Simulation summary

In experiments on V3B2 (P4/mbm), the formation enthalpy is -303.76 kJ/mol (298 K). According to r2SCAN, V3B2 (P4/mbm) has a formation energy per atom of -0.80 eV per atom.
According to HISS, a film, in (11-20) orientation, of Co1 Cu1 H6 K2 (about 11 Å thick (on the ordered crystal's own axes)) has an ionisation energy of 4.02 eV.
At the r2SCAN level, the (110) surface of HfPdCu (P4/mmm) (4.7 Å film) shows an E_vac − EF of 4.17 eV.
At the BEEF-vdW level, a (100)-oriented surface of Al2 In1 Zn2 (I4/mmm) (9.9 Å film) (remark: doubtful) shows a mean density of states in a window of roughly ±0.2 eV centred on EF of 0.462 states/eV per atom.
At the HSEsol+SOC level, Cu1 Ni2 Sn1 (Pmmm) shows a mean density of states in a window of roughly ±0.4 eV centred on EF of 0.388 states/eV per atom.
At the HSE06 level, a (010)-oriented surface of Cu1 S1 Te1 Y1 (P2_1/c) (3.7 Å film) shows an E_surf of 0.57 J/m^2.
At the rVV10 level, a neutral I monovacancy (site 2 of 2) in I2 O1 Th1 (R3m) (28-atom cell) shows a calculated largest Eg near the Fermi energy of 1.643 eV and a calculated HOMO-LUMO energy gap ΔEHL of 0.000 eV.
According to optB86b-vdW, the (110) surface of Sc2RuCo (P4/mmm) (11.1 Å film) has a calculated energy band gap of 0.00 eV.
In the lab, Cu1 S1 (P63/mmc) shows a volume of 17.04 Å³/atom (diffraction). According to MACE-MPA-0 (machine-learned potential), Cu1 S1 (F-43m) has a volume per atom of 18.0 Å³/atom.
At the HISS level, a (0001)-oriented surface of O1 Ti12 Zr6 (R-3m) (9.6 Å film) shows a calculated energy band gap of 0.00 eV.
According to MVS, a (100)-oriented surface of ordered W0.75Mo0.25C (Imm2) (7.2 Å film) (remark: doubtful) has a mean density of states in a window of roughly ±0.2 eV centred on EF of 0.336 states/eV per atom.
At the r2SCAN level, B1 La1 Pt3 (Pm) shows an a-axis length of 4.042 Å, a b-axis lattice constant of 4.042 Å and a lattice constant c of 5.135 Å.